Simulation summary

Compound	Symmetry	System	Theory	Result	experiment
CaMg	Pm-3m	-	HSE12s	volume per atom 32.0 A^3/atom	-
AlGeS2	R-3m, rhombohedral	-	AM05	heat of formation -0.51 eV atom⁻¹	-
metacinnabar (mercury(II) sulfide)	-	ε_biax = +2% in the (001) plane	DFT (PBEsol)	calculated Eg 0.00 eV	HgS (F-43m): optical gap = 0.54 eV (film, absorption edge from transmission and reflection)
orthorhombic bismuth sulphide	-	-2.4% uniaxial deformation along [001]	r2SCAN+D3(BJ)	length of lattice vector a 11.44 Å; lattice parameter b 4.005 Å; c lattice constant 10.81 Å; ρ 6.894 g/cm³; nearest-neighbor distance averaged over all atoms 2.663 Å; minimum first-shell distance around Bi 2.617 Å	Bi2S3 (Pnma): a = 11.354, b = 3.991, c = 11.188 Å (diffraction, on the paper's own axes); unstrained Bi2S3 (bismuthinite, Pnma): density = 6.78 g/cm³ (natural mineral)
ordered Sc0.25Al0.75N	Pm, monoclinic	ε_biax = +3% in the (100) plane	HSE06+BSE	index of refraction n at a wavelength of 589 nm accounting for electron-hole attraction 2.426	-
Mg6Pd2Al	P-3m1	-	PET-MAD-S 1.6 (machine-learned potential)	heat of formation -0.30 eV atom⁻¹	-
Ti4AuInN2	P-6m2, hexagonal	-	DFT (PBEsol)	volume per atom 13.5 A^3/atom	-
beta-dialuminium titanium pentaoxide	-	-	DFT (PBEsol)	heat of formation -3.09 eV atom⁻¹	formation enthalpy = -2625.5 kJ/mol, or -3.4014 eV/atom (298 K)
AgAl2O3Cl	Cm, monoclinic	-	HSE06 hybrid DFT	polycrystalline transverse sound velocity 2.235 km/s; elastic-constant Debye temperature TD 305.0 K	-
Pb7Ge4Si	P3m1, trigonal	-	HSE06 hybrid DFT	calculated Eg 0.00 eV	-
zircon-type lutetium(III) phosphate	I41/amd, tetragonal	-	r2SCAN meta-GGA	incompressibility 165 GPa	bulk modulus = 169.3 GPa (Hill average of elastic constants measured by Brillouin scattering)
MgScGa2	P4/mmm, tetragonal	-	MACE-MPA-0 (machine-learned potential)	modulus of rigidity (Hill average) 44.48 GPa; aggregate Young's modulus Y (VRH) 109.8 GPa; elastic stiffness coefficient c11 112.6 GPa; elastic stiffness coefficient c12 29.48 GPa; elastic stiffness coefficient c13 56.60 GPa; elastic stiffness coefficient c33 113.9 GPa	-
AlN (aluminium nitride)	-	+0.5% uniaxial deformation along [0001]	MEAM (force field)	frequency of the lowest Γ-point optical mode (negative values denote imaginary frequencies) 191.3 cm-1	-
BaLaNi2Bi2	P-3m1, trigonal	-	SevenNet-l3i5 (machine-learned potential)	heat of formation -0.56 eV atom⁻¹	-
Sn5GeSi4C2	Cm, monoclinic	ε_biax = +2% in the (001) plane	DFT (PBEsol)	frequency of the lowest Γ-point optical mode (negative values denote imaginary frequencies) 55.38 cm-1	-
Rb2HfBr4I2	C2/m, monoclinic	+1.2% uniaxial deformation along [010]	r2SCAN meta-GGA	frequency of the lowest Γ-point optical mode (negative values denote imaginary frequencies) 17.04 cm-1; ε∞ (isotropic average) 3.293; long-wavelength refractive index n∞ averaged over polarisation directions 1.815	-